Formula  Symmetry  System  Theory  Remark  Result  measured
monoclinic In4Se3S  No. 12  sheet, 1L  PBE+D3(BJ)  -  formation energy from the elements -0.45 eV/atom  -
trigonal BeZnO2 (11-20) surface  No. 156  5.9 Å thick layer  HSE06@PBE  -  calculated band gap E_g 4.32 eV  -
orthorhombic FeSb2  No. 58  -  GGA-PBE  -  mean atomic volume 20.7 A^3/atom  volume = 20.32 Å³/atom (diffraction)
tetragonal ZnSn3O4  No. 107  sheet, 2L  B3LYP  doubtful  electron affinity (EA) 3.01 eV  -
hexagonal GaPb3  No. 194  Pb(Ga)^× center, 24-atom simulation cell  GGA-PBE  -  mean outward relaxation of the nearest neighbours around the defect 0.055 angstrom; maximum host-atom displacement Δr_max 0.063 angstrom  -
monoclinic Zn4S2SeTe  No. 6  V(Zn)^× center (site 2 of 4), 32-atom host supercell, chemical potentials taken from the elemental phases  LDA  doubtful: it includes the strain energy of another functional's geometry  defect formation energy 3.18 eV  -
CdCl2-type CoCl2  R-3m  sheet, 3 layers  rev-vdW-DF2  doubtful: the run may have ended in a false, metastable or unconverged electronic or spin state  E_vac − E_VBM 6.39 eV  -
CoAu  P4/mmm  (110) surface, 3.9 Å film  r²SCAN  -  calculated band gap E_g 0.00 eV  -
diamond-cubic Ge  Fd-3m  (111) surface, 6.7 Å film, hydrogen-capped  GGA-PBEsol  doubtful: it includes the strain energy of another functional's geometry  surface energy referenced to the bulk and molecular H2 0.266 J m-2  -
TiSi  Cmmm  (100) surface, 10.9 Å film  GGA-PBEsol  -  specific surface energy 1.77 J m-2  -
W2SSe3  Pmn21  neutral W vacancy (next to 3 S and 3 Se), 24-atom cell, from the pure elements  rev-vdW-DF2  -  defect formation energy 4.91 eV  -
ferroelectric LiTaO3  R3c  neutral Li interstitial, 40-atom cell  GGA-PBEsol  doubtful  net spin magnetic moment per cell 0.001 μ_B; largest local magnetic moment (spin contribution) 0.000 μ_B  -